Computed values

When ordered Mg0.5Cd0.25Zn0.25Te (Pm) is calculated with DFT (LDA), the orientationally averaged effective hole mass (harmonic average) is 0.227 m_0.
We ran DFT-PBEsol on Na2H3CO4F (P2_1/m) (-2% biaxial strain in the (010) plane) (remark: doubtful) and found that its orientationally averaged effective hole mass (harmonic average) is 4.871 m_0.
When MgNaKF4 (I4mm) (-2.4% biaxial strain in the (001) plane) is calculated with mBJ (remark: doubtful), the orientationally averaged effective hole mass (harmonic average) is 6.748 m_0.
Measurements on CsPbBr3 (Pnma) find a hole mass of 0.26 m_e (angle-resolved photoelectron spectroscopy). We ran DFT-PBE on cubic CsPbBr3 (Pm-3m) and found that its orientationally averaged effective hole mass (harmonic average) is 0.181 m_0.
When Li4LaNbN4 (P2/m) is calculated with DFT-PBE, the orientationally averaged effective hole mass (harmonic average) is 0.507 m_0.
We ran TPSS on ZrAl2SrO6 (P4/mmm) and found that its orientationally averaged effective hole mass (harmonic average) is 0.795 m_0.
When ordered Ga0.5Al0.5P (R3m) is calculated with PBE+D3(BJ), the orientationally averaged effective hole mass (harmonic average) is 0.293 m_0.
When HfPtS4 (P2/m) is calculated with PBE+D3(BJ), the orientationally averaged effective hole mass (harmonic average) is 0.572 m_0.